Calculated properties

When OsNi5 (space group Cmmm) is calculated with DFT-PBEsol, the softest optical mode frequency at q = 0 (negative if unstable) is 162.6 1/cm.

We ran PBEsol+SOC on AuNiO2 (space group P63/mmc) (using the AuRhO2 cell parameters) and found that its electronic density of states near the Fermi level (within about 0.2 eV) is 0.557 states/eV per atom, its maximum local spin moment is 0.833 Bohr magnetons and its highest atom-resolved orbital moment mL in absolute value is 0.080 Bohr magnetons.

When HfFeGa5 (space group P4/mmm) (under uniaxial strain of -3.6% in the [100] direction) is calculated with hybrid DFT (HSE06) (remark: without LO-TO splitting), the highest Γ-point phonon frequency is 335 1/cm.

We ran DFT (r2SCAN) on Ta2InC (space group R3m) and found that its electronic density of states near the Fermi level (within about 0.2 eV) is 0.383 states/eV per atom and its average vF is 5.205 10⁵ m/s.

When Cs2PbSeSO8 (space group R3m) is calculated with DFT (LDA), the electron band mass is 0.70 m_0.

When ordered Nb0.5Ta0.5Mo2 (space group Cmm2) is calculated with hybrid DFT (HSE06), the cell volume per atom is 16 A^3/atom.

When AgCNS (C2/c) is measured, the band gap is 3.4 eV (powder, nanostructure, diffuse reflectance). We ran DFT (LDA) on AgCNS (space group C2/c) (+4.5% shear strain between [010] and [100]) and found that its calculated band-gap energy is 2.2 eV.

We ran PET-OMat-S (machine-learned potential) on Mo5Ir (space group Cmmm) and found that its cell volume per atom is 16 A^3/atom.

When Ti2CAs (space group P63/mmc) is calculated with SevenNet-0 (machine-learned potential), the bulk elastic modulus is 160 GPa.

When In2S2Se (space group Immm) is calculated with optB88-vdW, the cell volume per atom is 25 A^3/atom.

We ran vdW-DF2 on ordered Cd0.5Zn0.5Se (space group R3m) (under biaxial strain of +2% in the (0001) plane) and found that its cell volume per atom is 29 A^3/atom.

When RuNiCu (space group P4mm) is calculated with AM05 (remark: doubtful: it includes the strain energy of another functional's geometry), the ΔHf is 0.2 eV per atom.

We ran PET-MAD-S 1.6 (machine-learned potential) on hexagonal CrSi2 (under biaxial strain of -2% in the (0001) plane) and found that its E_strained − E_unstrained is 11.37 meV/atom and its average of the two in-plane principal stresses (tension taken as positive) is -8.322 GPa.

We ran r2SCAN+SOC on Au2InSnBiSb (space group P-4m2) and found that its cell volume per atom is 26 A^3/atom.

We ran hybrid DFT (HSE06) on YScInAl (space group P4mm) and found that its cell volume per atom is 23 A^3/atom.

We ran DFT-PBEsol on Na2Al2Po3Te (space group Fmm2) and found that its cell volume per atom is 30 A^3/atom.

When Ba2LuO3F (space group P4/nmm) is calculated with hybrid DFT (HSE06), the bulk elastic modulus is 86 GPa.

We ran OFR2 on ordered Ga0.5Al0.5BP2 (space group Amm2) (remark: doubtful) and found that its electron band mass is 0.40 m_0.

We ran EV93 on B2NP (space group Pmn21) (external pressure of 6 GPa) and found that its calculated direct gap Eg,dir is 0.845 eV.

When ZrNbWPd (space group Immm) (under uniaxial strain of -2% in the [010] direction) is calculated with r2SCAN+D3(BJ)-ATM, the cell volume per atom is 17 A^3/atom.

When WMoN2 (space group P3m1) is calculated with MS-PBEl, the electronic density of states near the Fermi level (within about 0.2 eV) is 0.650 states/eV per atom, the average vF is 3.767 10⁵ m/s, the free-carrier plasma energy averaged over all directions is 5.183 eV, the ħω_p,ab is 4.613 eV, the Drude plasma energy ħω_p along the c axis is 6.167 eV and the ⟨ρλ⟩ (orientational average) is 9.136 10⁻¹⁶ Ω m².

When NaGaIn2Br6 (space group R-3) is calculated with DFT (LDA), the electron band mass is 1.80 m_0.

We ran SevenNet-l3i5 (machine-learned potential) on Tl3SO4F (space group P-43m) (using the Cs3SO4F cell parameters) and found that its softest optical mode frequency at q = 0 (negative if unstable) is -79.47 1/cm.

When LaRh2PtB (space group P4/mmm) is calculated with DFT (LDA), the electronic density of states near the Fermi level (within about 0.4 eV) is 0.234 states/eV per atom.